Ta2NbVO10 in Pm, monoclinic; PBE; shortest Ta–X distance (X in the first shell): 1.856 angstrom; maximum first-shell bond length around tantalum: 2.255 angstrom
indium bismuthide in P4/nmm, tetragonal; SevenNet-l3i5 (machine-learned potential); volume per atom: 31.4 A^3/atom; vs experimental value: volume = 29.88 Å³/atom (diffraction)
Al5AsSb4 in Imm2, orthorhombic; SevenNet-0+D3(BJ) (machine-learned potential); formation energy from the elements: -0.16 eV/atom
InTaN2O in C2/m; PBEsol; length of lattice vector a: 7.732 angstrom; unit-cell parameter b: 7.872 angstrom; c: 5.377 angstrom; crystal density: 9.317 g/cm^3; mean nearest-neighbor separation: 2.055 angstrom; β (conventional cell): 132.2 °
Au2BiScO4 in P-3m1, trigonal, +1.5% isotropic strain within the (0001) plane; r2SCAN; ΔE vs. the undeformed cell: 2.554 meV/atom; average in-plane stress (tensile positive): 1.914 GPa
cubic zinc blende aluminum nitride, fixed GaN cell; PBE; compression modulus: 127 GPa; vs experimental value: unstrained AlN (wurtzite, P63mc): bulk modulus = 209.5 GPa (derived from measured elastic constants)
yttrium orthoaluminate in R-3c, rhombohedral, -0.5% isotropic strain within the (0001) plane; PBEsol; length of lattice vector a: 5.230 angstrom; c: 12.63 angstrom; crystal density: 5.457 g/cm^3; mean nearest-neighbor separation: 1.950 angstrom; shortest Al–X distance (X in the first shell): 1.882 angstrom; maximum first-shell bond length around aluminum: 1.882 angstrom; vs experimental value: unstrained YAlO3 (perovskite, Pnma): density = 5.35 g/cm³ (from unit-cell volume)
InGaSSe, sheet; PBE; calculated bandgap energy: 1.98 eV
HfPt2Se6 in P-3m1; r²SCAN+rVV10 (remark: doubtful: it includes the strain energy of another functional's geometry); formation energy from the elements: -0.80 eV/atom
strontium bismuth tantalate in I4/mmm, tetragonal, 6 GPa; r2SCAN; hole effective mass m_h* harmonically averaged over directions: 1.499 m_0
Sc2Hf3C4B in R3m; MACE-MPA-0 (machine-learned potential); polycrystalline shear modulus in the Voigt-Reuss-Hill approximation: 110.8 GPa; VRH Young's modulus: 277.5 GPa; elastic modulus C11: 352.5 GPa; elastic modulus C12: 116.3 GPa; elastic modulus C13: 118.2 GPa; elastic modulus C33: 276.1 GPa
GeSc2Se2Te2 in Imm2; PBEsol (remark: doubtful: the gap is so narrow that the bands may be inverted); hole effective mass m_h* harmonically averaged over directions: 0.246 m_0
LaPb2TaO6 in C2/m, monoclinic; LAK (remark: doubtful: it includes the strain energy of another functional's geometry); formation energy from the elements: -2.65 eV/atom
ScVAs2Cl2 in Pm, monoclinic; PBE+D3(BJ); volume per atom: 21.3 A^3/atom
aluminum antimonide, -4.5% isotropic strain within the (001) plane; LDA; crystal density: 4.505 g/cm^3; mean nearest-neighbor separation: 2.616 angstrom; shortest Sb–X distance (X in the first shell): 2.616 angstrom; maximum first-shell bond length around antimony: 2.616 angstrom; strain component in the direction normal to (001): 4.416 %; vs experimental value: unstrained AlSb (cubic, F-43m): density = 4.26 g/cm³ (298 K)
TaFe2 in Fd-3m, cubic; PBEsol; electronic density of states near the Fermi level (within about 0.2 eV): 1.366 states/eV per atom; polycrystalline shear modulus in the Voigt-Reuss-Hill approximation: 110.4 GPa; VRH Young's modulus: 279.6 GPa; elastic modulus C11: 319.2 GPa; elastic modulus C12: 139.9 GPa; elastic modulus C44: 126.9 GPa; vs experimental value: TaFe2 (P63/mmc): Young's modulus = 282 GPa (nanoindentation)
PbSnTe2 in P4/mmm, tetragonal, uniaxial strain ε = +0.75% along [100]; PET-MAD-S 1.6 (machine-learned potential); lowest zone-center optical phonon frequency (negative if imaginary): -46.75 1/cm
BaCaHfTiO6 in I-4, tetragonal, 5 GPa; LDA; hole effective mass m_h* harmonically averaged over directions: 1.185 m_0
In3GaP4 in P-43m, cubic; LDA; formation energy from the elements: -0.25 eV/atom
PdPtNi2O4 in C2/m, monoclinic, +2.4% isotropic strain within the (100) plane; PBE; electronic density of states near the Fermi level (within about 0.2 eV): 0.689 states/eV per atom
TaNb5Sb6 in Cm, monoclinic; LDA; volume per atom: 20.4 A^3/atom
GaAl4Sb5 in Imm2; MACE-MPA-0 (machine-learned potential); formation energy from the elements: -0.17 eV/atom
ThNi2 in Fd-3m, cubic; PBEsol; lowest zone-center optical phonon frequency (negative if imaginary): 93.25 1/cm
ZrSSe in P3m1, trigonal, uniaxial strain ε = +1.2% along [11-20]; PBE+D3(BJ); mean transverse strain ε_trans: -0.222 %
RbBe2BO3F2 in R32, rhombohedral; PBE (remark: without LO-TO splitting); highest optical phonon frequency at Γ: 1269 1/cm
GaAlAs2 in P3m1, trigonal; GFN1-xTB (tight binding); volume per atom: 22.8 A^3/atom
Ti2WN3 in Immm, orthorhombic; SevenNet-l3i5 (machine-learned potential); formation energy from the elements: -1.14 eV/atom
Pb2Sc2Se5 in P-3m1, trigonal; rev-vdW-DF2 (remark: doubtful: the gap is so narrow that the bands may be inverted); hole effective mass m_h* harmonically averaged over directions: 0.412 m_0
hafnium disulfide in Pa-3, cubic; HSE03; calculated direct band gap: 1.323 eV
BST50 in R3m, rhombohedral, +2% biaxial strain in (0001), no Poisson relaxation; GW (G0W0@PBE); calculated direct band gap: 3.847 eV; vs experimental value: BaSrTi2O6 (alloy, Pm-3m): smallest direct gap = 3.96 eV (film, optical transmittance)
ZnSO4 in F-43m; PBEsol; calculated bandgap energy: 4.50 eV
iron monoantimonide in P6_3/mmc, hexagonal, moments aligned ferromagnetically; WC; magnetization M: 0.57 Bohr magnetons per atom